crystal & symmetry & system & experimental value & theory & remark & atomic volume [A^3/atom] \\
\hline
Rh$_{10}$SnPb & C2/m & +2% uniaxial deformation along [100] & - & OFR2 & - & 14.8 \\
Sr$_{2}$Pd$_{2}$FeRuGe$_{4}$ & C222 & - & - & HSE06 & doubtful: the cell isn't fully relaxed & 19.5 \\
HfZr$_{2}$Al & P4/mmm & - & - & HSE06 & - & 20.7 \\
ordered In$_{0.4}$Al$_{0.6}$As & I$\bar{4}$m2 & - & - & r²SCAN & - & 25.0 \\
Rb2PdF6 & P-3m1 & - & Rb2PdF6 (Fm-3m): volume 17.48 Å³/atom (diffraction) & r2SCAN+D3(BJ) & - & 15.7 \\
ZrTiTa$_{4}$Mo$_{6}$ & C2/m & under 5 GPa & - & EAM (force field) & - & 16.5 \\
black phosphorus (P) & - & - & volume 19.03 Å³/atom (293 K, diffraction) & optPBE-vdW & - & 20.7 \\
ordered In$_{0.5}$Al$_{0.5}$Sb & R3m & -1.5% (0001) biaxial strain & - & r²SCAN & - & 31.6 \\